DFT-r2SCAN run on thortveitite-type scandium pyrosilicate finished: shear modulus G = 78.3 GPa, Young's modulus E = 204 GPa, Poisson ratio (ν) = 0.30, D_calc = 3.39 g/cm^3, bulk modulus (K) = 171 GPa, A_U = 0.50; vs observed: Young's modulus 229 GPa (beta (type C), ceramic, 300 K, nanoindentation), density 3.3 g/cm³ (thortveitite)